formula	symmetry	functional	mean atomic volume [Å³/atom]	observed
NaCrS2	P-3m1	DFT (r2SCAN)	18.0	NaCrS2 (R-3m): volume 17.67 Å³/atom (4 K, diffraction)